At the DFT-r2SCAN level, Sr2Pb2Ti3O10 in Fmm2 shows a formation energy of -2.89 eV per atom.
At the DFT-r2SCAN level, Li<sub>18</sub>Cd<sub>11</sub>Sn<sub>9</sub>SbHS<sub>39</sub> in P1 shows an energy above competing phases of 24 meV/atom.
According to DFT-r2SCAN, Zr2AgH3 in P4/nmm has a formation energy of -0.47 eV per atom.
At the DFT-HSE06 level, cubic SrTiO3 in Pm-3m shows a theoretical band gap of 3.34 eV. In the lab, it shows a band gap of 3.2 eV (powder, photoelectrochemical photocurrent spectrum).
At the DFT-r2SCAN level, Ta2W6CoAl in Cmmm shows a bulk modulus of 252 GPa.
According to DFT-r2SCAN, SrMgGe in P4/nmm has a formation energy of -0.64 eV per atom.
According to DFT-r2SCAN, the La<sub>6</sub>Pd<sub>16</sub>In<sub>7</sub>(311) surface in Fm-3m has a surface energy of 1.14 J/m².
At the r²SCAN+U level, SrRuO<sub>3</sub>(O<sub>2</sub>) in P-1 shows a volume of 14.6 Å³ per atom.
According to DFT-r2SCAN, IrSi<sub>2</sub> in C2/m has a formation energy of -0.55 eV per atom.
According to r²SCAN+rVV10, the (001) surface of Cs2Mg3S4 in Ibam has an ionization energy of 3.26 eV.
At the r²SCAN+rVV10 level, CuZn<sub>6</sub>AlSe<sub>8</sub> in F-43m shows a density of 5.20 g/cm³, an energy above competing phases of 23 meV/atom and a cohesive energy of 3.26 eV/atom.
According to r²SCAN+rVV10, CsCu<sub>2</sub>NbSe<sub>2</sub>S<sub>2</sub> in Ama2 has a theoretical band gap of 1.84 eV.